Computed values

With r²SCAN, we obtain for a neutral Pd-on-Rh antisite (site 2 of 2) in Rh4PdAl5 (space group P4/mmm) (40-atom cell) a mean outward shift of the defect site's first shell of neighbours of 0.030 Å and a largest shift of a host atom of 0.033 Å.

With MACE-MPA-0 (machine-learned potential), we obtain for the (110) surface of HfZr4C4N (space group I4/mmm) (4.6 Å film) a surface energy of 1.97 J/m².

With LDA, we obtain for the (10-10) surface of Mg4NiAu2 (space group R-3m) (5.2 Å film) a density of states within about 0.2 eV of the Fermi level of 0.476 states/eV per atom.

With PBEsol, we obtain for a (110)-oriented Bi₂AgF₈ surface (space group C2/m) (3.5 Å film) a density of states within about 0.2 eV of the Fermi level of 0.426 states/eV per atom.

With HSE06, we obtain for HgCd₂S₂Te (space group Imm2) a mean electron effective mass of 0.10 electron masses.

With r²SCAN, we obtain for a substitutional antimony impurity at the copper site (site 2 of 2) in famatinite-type Cu₃AsSe₄ (1 in 12) a lattice constant c of 11.61 Å, a mean distance from the doped site to its 4 nearest neighbours of 2.736 Å and a change in volume per atom of 3.003 %.

With r²SCAN, we obtain for a neutral zirconium vacancy in Ta₂ZrC₃ (space group I4/mmm) (30-atom cell) a mean outward shift of the defect site's first shell of neighbours of 0.034 Å and a largest shift of a host atom of 0.079 Å.

With r2SCAN+D3(BJ), we obtain for a substitutional titanium impurity at the scandium site (site 2 of 3) in Sc₅Si₆ (space group P2/m) (1 in 20) a substitution energy of 0.42 eV.

With r²SCAN, we obtain for ZnHg₂CdS₄ (space group C2) a theoretical band gap of 0.80 eV.

With MACE-MPA-0 (machine-learned potential), we obtain for In₄AgCuAu (space group P1) an energy of mixing from AuAg2In4 and AuCu2In4 in the C2/m structure of 14.32 meV/atom.

Calculations on a substitutional indium impurity at the zinc site in Zn₄Cu₄Hf (space group I4/mmm) (1 in 12) with PBEsol yield a substitution energy of 0.38 eV.

With r²SCAN, we obtain for a neutral rhodium-on-molybdenum antisite (site 2 of 3) in RhMo₅Nb₆ (space group C2/m) (24-atom cell) a mean outward shift of the defect site's first shell of neighbours of 0.019 Å and a largest shift of a host atom of 0.028 Å.

With revTPSS, we obtain for a nanosheet of Sb₄SSeTe₄ (remark: doubtful) an ionization potential of 4.90 eV.

Calculations on a (110)-oriented AuRuTa surface (space group I4mm) (11.7 Å film) with r²SCAN yield a mean distance to the nearest neighbour of 2.600 Å, a distance between the film's outermost nuclei of 9.681 Å and a shortest distance between two atoms of 2.461 Å.

Calculations on Cd4Hg2SeSTe4 (space group C222) with r²SCAN yield a mean electron effective mass of 0.04 electron masses.

Calculations on the (101) surface of PtSi (space group I4/mcm) (8.0 Å film) with HSE06 yield a density of states within about 0.2 eV of the Fermi level of 0.353 states/eV per atom.

Calculations on Au4In3Sb3 (space group P3m1) with MACE-MPA-0 (machine-learned potential) yield a formation energy of -0.13 eV per atom.

Calculations on a substitutional strontium impurity at the calcium site in ordered Ba₀.₅Ca₀.₅Au (space group P4/mmm) (1 in 8) with r²SCAN yield a density of states within about 0.4 eV of the Fermi level of 0.652 states/eV per atom.

Calculations on Bi substituting for V in a sheet of TiV2Se6 (1 in 6) with TM (remark: doubtful) yield a work function of 5.20 eV.

With PBEsol, we obtain for CoRhIrTa (space group P1̄) a volume of 13.6 Å³ per atom.

With PBEsol, we obtain for a substitutional cobalt impurity at the nickel site in NiZrSi₂ (space group Cmcm) (1 in 8) (remark: doubtful: it relaxed to a cell whose proportions differ from the given one's by over 8%) a density of states within about 0.4 eV of the Fermi level of 0.261 states/eV per atom.

Calculations on CdI2-type hafnium(IV) selenide with TASK yield a theoretical widest gap near the Fermi level of 1.344 eV and a theoretical gap between filled and empty levels of 1.344 eV. In experiments on HfSe2 (P-3m1), the band gap is 1.13 eV (n-type).

With Stillinger-Weber (force field), we obtain for a (010)-oriented ordered Hg₀.₇₅Zn₀.₂₅S surface (space group Cm) (10.1 Å film) a surface energy of 0.76 J/m².

With r²SCAN, we obtain for a neutral Y vacancy (site 2 of 2) in Y6SiTe3S2 (space group C2/m) (36-atom cell) a density of states within about 0.4 eV of the Fermi level of 0.353 states/eV per atom.

With MVS, we obtain for a (112̄0)-oriented AuYSi surface (space group P6₃mc) (8.5 Å film) a work function of 3.86 eV.

Calculations on a substitutional iridium impurity at the iodine site in potassium difluorodioxoiodate (space group Pca2₁) (1 in 4) with r²SCAN (remark: doubtful) yield a largest spin moment on one atom of 0.776 μB.

With r²SCAN, we obtain for NiLaSb (space group P6₃/mmc) a lattice constant a of 4.398 Å, a lattice constant c of 8.535 Å, a density of 7.420 g/cm³, a mean distance to the nearest neighbour of 2.798 Å and a shortest distance between two atoms of 2.539 Å. Experiment gives it a = 4.406, c = 8.396 Å (X-ray powder diffraction).

With HISS, we obtain for a (112̄0)-oriented Sn₂Ge₃SeTe₄ surface (space group R3m) (8.7 Å film) an ionization potential of 5.21 eV.

Calculations on Cu₂SrBaO₄ (space group P1̄) with r²SCAN yield a theoretical band gap of 0.00 eV.

Calculations on In₂Pd₄Ti₃ (space group P3̄m1) with r²SCAN yield a net magnetic moment of 0.22 μB per atom.

Calculations on TaTi2SnS8 (space group P2/m) with r2SCAN+D3(BJ) yield a density of states within about 0.4 eV of the Fermi level of 0.314 states/eV per atom.

Calculations on a (112̄0)-oriented Hf₂MgC surface (space group R3̄m) (9.8 Å film) with r²SCAN yield a density of states within about 0.2 eV of the Fermi level of 0.692 states/eV per atom.